Computed values

With r²SCAN+D3(BJ), we obtain for vanadium ditelluride (VTe$_2$) [P$\bar{3}$m1, #164] (sheared by +2.4% between the [1$\bar{1}$00] and [0001] axes) a computed band gap of 0.0 eV.
With PBEsol, we obtain for chalcopyrite SnMgAs$_2$ [I$\bar{4}$2d, #122] a computed band gap of 0.5 eV.
Calculations on CaSrNBr [P2/m, #10] with HSE06@PBE yield a computed band gap of 3.2 eV.
With HSE06+D3(BJ), we obtain for NS$_2$O [P$\bar{1}$, #2] (6 GPa) a computed band gap of 2.3 eV.
Calculations on Zr$_4$CN$_3$ [R$\bar{3}$m, #166] (sheared by +4.5% between the [0001] and [1$\bar{1}$00] axes) with LDA yield a computed band gap of 0.0 eV.
Calculations on lanthanum yttrium oxide (LaYO$_3$) [P2$_1$/m, #11] with HSE06 yield a computed band gap of 4.3 eV.
Calculations on CdO [F-43m] with PBE0-1/3 yield a computed band gap of 2.3 eV. Measurements on CdO (Fm-3m) find an optical gap of 2.29 eV (polycrystal, direct, Burstein-shifted, electron concentration 0.9 to 1.6e20 cm-3, photocurrent quantum yield spectra).
Calculations on Ga$_4$ZnP$_4$S [R3m, #160] with vdW-DF2 yield a computed band gap of 0.8 eV.
With HSE06, we obtain for ruthenium diboride (RuB$_2$) [Pmmn, #59] ((100) biaxial strain, ε = -0.5%) a computed band gap of 0.0 eV. Measurements on unstrained RuB2 (orthorhombic layered, puckered boron honeycomb, Pmmn) find a band gap of 0 eV (metallic, no gap).
Calculations on ordered CaHf$_{0.5}$Zr$_{0.5}$N$_2$ [P2/m, #10] with DD-r²SCANH yield a computed band gap of 1.5 eV.
With B3LYP, we obtain for Lu6WO12 [R-3] a computed band gap of 4.6 eV.
With PBEsol, we obtain for CuNiAs [P4/nmm, #129] (at the lattice parameters of NiZnAs) a computed band gap of 0.0 eV.
Calculations on Nb4Rh4Ga2BiSb [I-4] with HSE06 yield a computed band gap of 1.0 eV.
With vdW-DF3-opt1, we obtain for Cd2Mg4S5Se [R3m] a computed band gap of 1.8 eV.
Calculations on Al$_2$In$_3$AsN$_2$P$_2$ [Cm, #8] with TASK yield a computed band gap of 0.0 eV.
With r²SCAN+D3(BJ), we obtain for K2NiF4-type ZrBa$_2$O$_4$ a computed band gap of 3.6 eV.